Crystal; Space group; Case; Functional; Calculated Eg [eV]; experiment
CaBi2S4; C2/m; -; r2SCAN+rVV10; 1.68; -
D022 TaAl3; -; -; r2SCAN+rVV10; 0.00; band gap 0 eV (metallic, no gap)
La2O2Te; I4/mmm; -; HSE; 2.78; -
NaTl2ScF6; Fm-3m; -; DD-r2SCANH with spin-orbit coupling; 7.08; -
Ba2MnO3 (barium manganese oxide); C2/c, No. 15; -; r2SCAN+U; 2.74; -
BaPd2Si (barium palladium silicide); Pnma, No. 62; -; GGA-PBEsol; 0.00; -
SrAg2Cl4 (strontium silver chloride); I422, No. 97; -; r²SCAN; 2.91; -
delafossite AgAlO2; R-3m, No. 166; -; HSE; 2.81; band gap 3.2 eV (3-layer polytype, powder, diffuse reflectance)
K3GaO3 (potassium gallium oxide); C2/m, No. 12; -; r²SCAN; 3.33; -
Cs2PdBr4 (cesium palladium bromide); P42/mnm, No. 136; -; r2SCAN+rVV10; 1.55; -
ZnSe (zinc selenide); P-3m1, No. 164; -; r2SCAN+rVV10; 1.91; ZnSe (zincblende, F-43m): band gap 2.7 eV (298 K)
Bi2 F1 O4 Y1; P4/mmm, No. 123; -; HSE06+D3; 2.31; -
Ag1 Ge1 I1 O6; P312, No. 149; -; HSE; 1.74; -
Mo-Ni compound MoNi4; I4/m, No. 87; -; r2SCAN+rVV10; 0.00; band gap 0 eV (metallic, no gap)
CsAlF4 (cesium aluminum fluoride); P-62m, No. 189; -; HSE; 9.33; -
Mg4Nb2O9; P-3c1; -; DD-r2SCANH with spin-orbit coupling; 6.46; -
La1 Lu1 S1 Se2; P21/m, No. 11; -; HSE; 2.10; -
γ-Ca3(PO4)2; -; -; r2SCAN+rVV10; 6.32; -
Y3Pd; Pnma; -; r²SCAN; 0.00; band gap 0 eV (metallic, no gap)
Li2BaI4; Pnma; -; r2SCAN+rVV10; 3.39; -
Br1 Cs1 I2; Pnma, No. 62; -; HSE; 2.82; -
La2GdLuO6; P21/c; -; r²SCAN; 4.47; -
Zr5Ir3Si; P63/mcm; -; r²SCAN; 0.00; -
RbGeON; Pca21; no spin; HSE06+D3; 4.56; -